K2TeCl6 (Fm-3m): calculated and measured properties

Lattice constant a. Calculations give 9.749 Å with LDA and 10.38 Å with GGA-PBE. Experiment gives 10.16 Å (K2PtCl6 type (J1_1)).

Volume. Calculations give 29.33 Å³/atom with revPBE+D3, 28.98 Å³/atom with r²SCAN, 25.74 Å³/atom with LDA, 31.42 Å³/atom with MACE-MPA-0 (machine-learned potential), 31.05 Å³/atom with GGA-PBE, 26.59 Å³/atom with PET-OMAD-S+D3(BJ) (machine-learned potential), 28.72 Å³/atom with GGA-PBEsol and 31.09 Å³/atom with PET-OMat-S (machine-learned potential). Measurements give 28.96 Å³/atom (diffraction).